Computed values

C₁₂H₁₂Cl₂GaN [No. 4]; r²SCAN + SOC; r2SCAN gap with the coupling 3.26 eV
K4(O2)F6 [P-1]; r²SCAN + SOC; r2SCAN gap with the coupling 0.44 eV
Sr₂RhTaO₆ [No. 87]; r²SCAN + SOC; r2SCAN gap with the coupling 1.52 eV
AsSCl [P21/c]; r²SCAN + SOC; r2SCAN gap with the coupling 2.32 eV
Li₅NpN₄ [No. 71]; r²SCAN + SOC; r2SCAN gap with the coupling 0.58 eV
Ca3Ga3SbSi2O14 [P321]; r²SCAN + SOC; r2SCAN gap with the coupling 4.42 eV
CsTlCO₃ [No. 12]; r²SCAN + SOC; r2SCAN gap with the coupling 3.42 eV
HgInSBr [P3m1]; r²SCAN + SOC; r2SCAN gap with the coupling 1.49 eV
MgGeN₂ [No. 122]; r²SCAN + SOC; r2SCAN gap with the coupling 3.19 eV; vs experiment: MgGeN2 (Pna21): band gap = 4.28 eV (film, optical transmittance)
Rb2AgScI6 [Fm-3m]; r²SCAN + SOC; r2SCAN gap with the coupling 2.25 eV
SrSnS₃ [No. 148]; r²SCAN + SOC; r2SCAN gap with the coupling 2.11 eV
GaPO₄ [No. 82]; r²SCAN + SOC; r2SCAN gap with the coupling 5.57 eV; vs experiment: GaPO4 (P3121): band gap = 7.1 eV
La2O2(SO4) [I-42m]; r²SCAN + SOC; r2SCAN gap with the coupling 5.39 eV; vs experiment: La2O2(SO4) (monoclinic, C2/c): band gap = 5.3 eV
Rb₂AgBiCl₆ [No. 87]; r²SCAN + SOC; r2SCAN gap with the coupling 1.90 eV
CsRb₄KSb₂ [No. 187]; r²SCAN + SOC; r2SCAN gap with the coupling 0.22 eV
K2TiSi3O9 [P63/m]; r²SCAN + SOC; r2SCAN gap with the coupling 3.84 eV